Q: What does r2SCAN meta-GGA give for Mn2Co3NiSi2 (R3m)?
A: The theoretical E_gap is 0.00 eV.

Q: What does HSE06 hybrid DFT give for RbNaCdSe2 (P3m1)?
A: The theoretical E_gap is 1.64 eV.

Q: What does r2SCAN meta-GGA give for LiPd2Zn (Fm-3m) (NSP calculation)?
A: The bulk elastic modulus is 125 GPa.

Q: What does r2SCAN meta-GGA give for CuAlSi2O6 (C2/c)?
A: The formation enthalpy is -2.62 eV atom⁻¹.

Q: What does r2SCAN meta-GGA give for Mn3NiH6 (R-3m)?
A: The formation enthalpy is -0.04 eV atom⁻¹.

Task: estimate the DFT (PBE) result for LiErPtSn (P6_3mc) (remark: 4f moments left out).
Answer: magnetization M 0.00 μ_B/atom

Task: estimate the r2SCAN+rVV10 result for PbEu2SnTe4 (P4/mmm).
Answer: formation enthalpy -1.17 eV atom⁻¹

Experiment gives FeTi2O5 (Cmcm) a volume of 11.62 Å³/atom (diffraction).
Task: estimate the r2SCAN+U result for FeTi2O5 (Cc).
Answer: average volume per atom 10.7 A^3/atom

Task: estimate the r2SCAN, on the structure from r2SCANh result for MgB2C2 (P-3m1).
Answer: ε∞ (r2SCAN) 7.25

Q: What does r2SCAN meta-GGA give for LaRu2As2 (I4/mmm)?
A: The magnetization M is 0.00 μ_B/atom.

Task: estimate the r2SCAN+rVV10 result for double perovskite NaLa2IrO6.
Answer: mass density 7.42 g/cm³, formation energy with respect to competing phases -28 meV atom⁻¹ and cohesive energy per atom 5.99 eV atom⁻¹

Task: estimate the r2SCAN meta-GGA result for ScMgSi (P4/nmm).
Answer: average volume per atom 19.2 A^3/atom

Task: estimate the DFT (PBEsol) result for NaRu2As2 (Pnma).
Answer: average volume per atom 19.8 A^3/atom

Q: What does HSE06 hybrid DFT give for CuMnF4 (C2/m)?
A: The theoretical E_gap is 3.10 eV.

Q: What does DFT (PBEsol) give for Sc6FePb2 (P-62m)?
A: The formation enthalpy is -0.36 eV atom⁻¹.

Q: What does r2SCAN meta-GGA give for NaBa2NbO4(O2) (Amm2)?
A: The mass density is 5.24 g/cm³, the formation energy with respect to competing phases is 83 meV atom⁻¹ and the cohesive energy per atom is 5.44 eV atom⁻¹.